Calculated properties

* VNiGa2 (space group P4/mmm): PET-OMat-S (machine-learned potential) (remark: without LO-TO splitting) highest Γ-point phonon frequency 259 cm⁻¹
* Sr2Mg2SiGe (space group P4mm): MACE-MPA-0 (machine-learned potential) (remark: without LO-TO splitting) highest Γ-point phonon frequency 256 cm⁻¹
* CsCl-type RhGa: r²SCAN (remark: without LO-TO splitting) highest Γ-point phonon frequency 190 cm⁻¹
* BeTe (space group P42/mnm), at 2 GPa: r²SCAN (remark: without LO-TO splitting) highest Γ-point phonon frequency 523 cm⁻¹ [observed: BeTe (F-43m): highest zone-centre phonon 461 cm⁻¹ (film, Raman scattering)]
* Ba3SrAu2O4Cl2 (space group Cm): GGA-PBEsol (remark: without LO-TO splitting) highest Γ-point phonon frequency 592 cm⁻¹
* ZrSiC2 (space group P63mc): GGA-PBEsol (remark: without LO-TO splitting) highest Γ-point phonon frequency 801 cm⁻¹
* ScZrRuFe (space group F-43m): HSE06 (remark: without LO-TO splitting) highest Γ-point phonon frequency 276 cm⁻¹
* SnZnSe2 (space group R3m), at 1 GPa: PET-OMat-S+D3(BJ) (machine-learned potential) (remark: without LO-TO splitting) highest Γ-point phonon frequency 241 cm⁻¹
* Cd3HgSTe3 (space group R3m): PET-OMAD-S (machine-learned potential) (remark: without LO-TO splitting) highest Γ-point phonon frequency 261 cm⁻¹
* Zr2S3Te (space group Pmn21): rVV10 (remark: without LO-TO splitting) highest Γ-point phonon frequency 305 cm⁻¹
* Ag2Cu2TiTe4 (space group I-42m), +1.5% biaxial strain in the (001) plane, other dimensions held: PET-MAD-S 1.6 (machine-learned potential) (remark: without LO-TO splitting) highest Γ-point phonon frequency 262 cm⁻¹
* In2SnTe (space group I-42d): GGA-PBEsol (remark: without LO-TO splitting) highest Γ-point phonon frequency 192 cm⁻¹
* K4Na2PAs (space group P-6m2): r²SCAN (remark: without LO-TO splitting) highest Γ-point phonon frequency 173 cm⁻¹
* InAlPAs (space group Pmm2), on the lattice of InGaPAs: r²SCAN (remark: without LO-TO splitting) highest Γ-point phonon frequency 415 cm⁻¹
* InGa3Al2N6 (space group P3m1): r²SCAN (remark: without LO-TO splitting) highest Γ-point phonon frequency 810 cm⁻¹
* TiRuRhAl (space group F-43m): PET-OMAD-S (machine-learned potential) (remark: without LO-TO splitting) highest Γ-point phonon frequency 320 cm⁻¹